GGA-PBE run on EuAgBi in P63/mmc, +2% biaxial strain in the (0001) plane finished: largest spin moment on one atom = 7.050 μB
GGA-PBEsol run on O2PbSeZr in P4/mmm, no. 123, under 2.5 GPa pressure finished: hole mass (harmonic mean over directions) = 0.165 m_e
SevenNet-0 (machine-learned potential) run on L10 FeNi in P4/mmm, no. 123 finished: volume = 11.3 Å³ per atom [measured: volume = 11.49 Å³/atom (diffraction)]
MACE-MPA-0 (machine-learned potential) run on intermetallic RuAg in Cmmm, no. 65, under 3 GPa pressure finished: volume = 15.6 Å³ per atom
SCAN run on GePt6Si2 in P-6, no. 174 (remark: doubtful: it includes the strain energy of another functional's geometry) finished: energy of formation = -0.63 eV per atom
rev-vdW-DF2 run on ordered Sn0.25Ge0.75Se0.75Te0.25 in Pm, no. 6 (remark: doubtful) finished: mean electron mass = 0.25 electron masses
GGA-PBE run on CrFe2P (chromium iron phosphide) in I-4, no. 82 finished: volume = 11.1 Å³ per atom
GGA-PBE run on ordered Cd0.75Zn0.25Se0.5Te0.5 in P3m1, no. 156, uniaxial strain ε = -4.5% along [0001] finished: energy relative to the unstrained cell = 11.21 meV/atom, uniaxial stress, positive in tension = -2.440 GPa
GGA-PBE run on intermetallic Sm2Co5Ga2 in R-3m, no. 166 finished: energy of formation = -0.28 eV per atom
HSE06@PBE run on WTe2 (tungsten telluride), two-dimensional (2D) nanosheet, +0.8% in-plane uniaxial strain perpendicular to the shortest lattice vector (remark: doubtful: the step to a band edge, which was taken from another method's bands, may not hold here) finished: ionization potential = 4.84 eV
GGA-PBE run on Heusler Co2MnSb in Fm-3m (remark: doubtful) finished: density of states within about 0.2 eV of the Fermi level = 0.419 states/eV per atom, spin polarisation near the Fermi level = 4.42 %
r²SCAN run on CrB-type CaSi, under 6 GPa pressure finished: density of states within about 0.2 eV of the Fermi level = 0.375 states/eV per atom
GGA-PBEsol run on PbSn4S5 (lead tin sulfide) in I4/mmm, no. 139 finished: shear modulus (Hill average) = 31.81 GPa, Young's modulus (Hill average) = 81.35 GPa, elastic constant C11 = 103.9 GPa, elastic constant C12 = 65.12 GPa, elastic constant C13 = 15.44 GPa, elastic constant C33 = 151.3 GPa
GGA-PBE run on O2Si in C2, no. 5 finished: shortest distance from Si to its first shell of neighbours = 1.617 Å, longest distance from Si to its first shell of neighbours = 1.651 Å
GGA-PBEsol run on intermetallic MoRh in R-3m, no. 166, +2% (0001) biaxial strain, out-of-plane dimension fixed finished: mean distance to the nearest neighbour = 2.753 Å, shortest distance from Rh to its first shell of neighbours = 2.753 Å, longest distance from Rh to its first shell of neighbours = 2.776 Å
GGA-PBEsol run on HfMoO4 (hafnium molybdenum oxide) in P21/c, no. 14 finished: density of states within about 0.4 eV of the Fermi level = 0.313 states/eV per atom, spin polarisation near the Fermi level = 62.92 %, largest spin moment on one atom = 1.623 μB